Simulation summary

WC predicts that orthorhombic PdAuSn8 [C222] (ε_biax = +0.75% in the (001) plane) (remark: doubtful) has a DOS within ~0.2 eV of EF of 0.417 states/eV per atom. LDA gives tetragonal HfNbCN [P4/mmm] (ε_biax = +1% in the (001) plane) a DOS within ~0.2 eV of EF of 0.351 states/eV per atom and a mean Fermi velocity ⟨vF⟩ of 8.020 10⁵ m/s. PBE gives tetragonal MnPtAl4 [I422] (in the unit cell of MnCuAl4) a DOS within ~0.2 eV of EF of 0.457 states/eV per atom and a maximum spin magnetic moment on a single atom of 1.737 μB. PBEsol gives Ti3AlC [Pm-3m] (at 2 GPa) a DOS within ~0.2 eV of EF of 0.572 states/eV per atom, a directionally averaged bare plasma frequency of 3.147 eV and an orientation-averaged ρλ product of 15.79 10⁻¹⁶ Ω m². PBEsol gives hexagonal LiTaF3 [P63/mmc] a DOS within ~0.2 eV of EF of 0.896 states/eV per atom. PBEsol gives HgAl3 [P-6m2] a DOS within ~0.2 eV of EF of 0.348 states/eV per atom. LDA+SOC gives hcp Mg [P63/mmc] (remark: doubtful) a DOS within ~0.2 eV of EF of 0.395 states/eV per atom. r2SCAN gives monoclinic AgCu4Al5 [C2/m] (+3.6% strain applied along the [010] axis) a DOS within ~0.2 eV of EF of 0.203 states/eV per atom, a strain energy Es of 9.443 meV per atom and a σ_uniaxial (tensile > 0) of 5.844 GPa. PBEsol gives trigonal Ge6O [P-31m] (under 10 GPa) (remark: doubtful: the k-mesh, or the interpolation on it, may be too coarse) a DOS within ~0.2 eV of EF of 0.446 states/eV per atom. PBEsol predicts that rhombohedral Hf2Zr3CN4 [R-3m] (ε_biax = -0.5% in the (0001) plane) has a DOS within ~0.2 eV of EF of 0.316 states/eV per atom, a strain energy Es of 0.937 meV per atom and an average of the two in-plane principal stresses (tension taken as positive) of -2.384 GPa. r2SCAN predicts that tetragonal Ta3W2C5 [I4/mmm] (ε_biax = +0.8% in the (001) plane) has a DOS within ~0.2 eV of EF of 0.352 states/eV per atom. LDA (VWN) predicts that L12 Fe3Ge has a DOS within ~0.2 eV of EF of 0.891 states/eV per atom, a mean Fermi velocity ⟨vF⟩ of 2.162 10⁵ m/s, a spin polarization near the Fermi level of -62.39 % and a maximum spin magnetic moment on a single atom of 2.080 μB. Measurements on it find an ordered moment of 2.2 μB (for Fe, by magnetisation measurements). LDA (VWN) gives monoclinic Ta3W2Ru5 [P2/m] (under 16 GPa) a DOS within ~0.2 eV of EF of 0.606 states/eV per atom. PBE gives Fe5CoPtNi [P4/mmm] a DOS within ~0.2 eV of EF of 0.990 states/eV per atom, a spin polarization near the Fermi level of -39.58 % and a maximum spin magnetic moment on a single atom of 2.602 μB. r2SCAN predicts that trigonal SrGaAl2Si [P-3m1] (-2% strain applied along the [1-100] axis) has a DOS within ~0.2 eV of EF of 0.268 states/eV per atom, a strain energy Es of 1.631 meV per atom and a σ_uniaxial (tensile > 0) of -1.210 GPa. PBEsol predicts that monoclinic PtNi3GeSi3 [Pm] (-3% strain applied along the [100] axis) has a DOS within ~0.2 eV of EF of 0.320 states/eV per atom and a σ_uniaxial (tensile > 0) of -5.662 GPa. r2SCAN predicts that beta-Co has a DOS within ~0.2 eV of EF of 0.645 states/eV per atom, a mean Fermi velocity ⟨vF⟩ of 5.397 10⁵ m/s, a spin polarization near the Fermi level of -60.73 %, a GH of 105.2 GPa, a Hill-averaged Young's modulus of 270.6 GPa and a C11 of 283.0 GPa. As measured, Co (Fm-3m) has a Young's modulus of 199.7 GPa (β (fcc), 298 K) and a C11 of 225 GPa (298 K). As measured, Co (hcp, P63/mmc) has a shear modulus of 76.4 GPa. LDA gives monoclinic CrTi2VC4 [C2/m] (ε_biax = -0.8% in the (100) plane) a DOS within ~0.2 eV of EF of 0.454 states/eV per atom. PBE gives tetragonal Ba2SnPbO6 [P4/mmm] (ε_biax = -3% in the (100) plane) (remark: doubtful) a DOS within ~0.2 eV of EF of 0.017 states/eV per atom. PBE+D3(BJ) predicts that TaReS4 [P-6m2] has a DOS within ~0.2 eV of EF of 0.689 states/eV per atom, a spin polarization near the Fermi level of 9.62 % and a maximum spin magnetic moment on a single atom of 0.263 μB. PBE+D3(BJ) gives orthorhombic Ag5CuSn2 [Pmm2] (under uniaxial strain of +3% in the [100] direction, other dimensions fixed) a DOS within ~0.2 eV of EF of 0.291 states/eV per atom. LDA predicts that CuAgInSn [P3m1] (+2% biaxial strain in the (10-10) plane) has a DOS within ~0.2 eV of EF of 0.369 states/eV per atom, a mean Fermi velocity ⟨vF⟩ of 9.724 10⁵ m/s, a strain energy Es of 5.537 meV per atom and an average of the two in-plane principal stresses (tension taken as positive) of 2.404 GPa. PBEsol gives hexagonal La2In [P63/mmc] a DOS within ~0.2 eV of EF of 1.520 states/eV per atom. AM05 gives Hf [Fm-3m] a DOS within ~0.2 eV of EF of 1.398 states/eV per atom, a mean Fermi velocity ⟨vF⟩ of 4.880 10⁵ m/s, a GH of 46.61 GPa, a Hill-averaged Young's modulus of 123.0 GPa, a C11 of 146.5 GPa and a C12 of 97.73 GPa. Experiment gives Hf (A3, P63/mmc) a Young's modulus of 137 GPa. Experiment gives Hf (hcp, P63/mmc) a shear modulus of 56 GPa (polycrystal, 298 K). PBEsol predicts that Sn2GeSi [Pmm2] (+0.75% biaxial strain in the (001) plane) has a DOS within ~0.2 eV of EF of 0.065 states/eV per atom, a strain energy Es of 0.760 meV per atom and an average of the two in-plane principal stresses (tension taken as positive) of 0.670 GPa. MS2 predicts that a sheet of CuO has a DOS within ~0.2 eV of EF of 0.411 states/eV per atom. PBE predicts that Fe2IrCu5 [I4/mmm] (at 8 GPa) has a DOS within ~0.2 eV of EF of 1.075 states/eV per atom, a spin polarization near the Fermi level of -65.92 % and a maximum spin magnetic moment on a single atom of 2.717 μB. revPBE gives Ag [Fm-3m] a DOS within ~0.2 eV of EF of 0.281 states/eV per atom and a mean Fermi velocity ⟨vF⟩ of 13.79 10⁵ m/s. optB88-vdW predicts that hexagonal Fe2OS [P-6m2] (under 10 GPa) has a DOS within ~0.2 eV of EF of 1.065 states/eV per atom, a mean Fermi velocity ⟨vF⟩ of 2.046 10⁵ m/s, a spin polarization near the Fermi level of -65.42 % and a maximum spin magnetic moment on a single atom of 1.306 μB. LDA gives hexagonal SnReTe4 [P-6m2] a DOS within ~0.2 eV of EF of 0.727 states/eV per atom. PBEsol predicts that hexagonal ZrNiAl [P-62m] (under biaxial strain of -4.5% in the (0001) plane, other dimensions fixed) has a DOS within ~0.2 eV of EF of 0.571 states/eV per atom and an average of the two in-plane principal stresses (tension taken as positive) of -16.78 GPa. PBE gives hexagonal LiAu2 [P6/mmm] a DOS within ~0.2 eV of EF of 0.267 states/eV per atom and a mean Fermi velocity ⟨vF⟩ of 11.62 10⁵ m/s.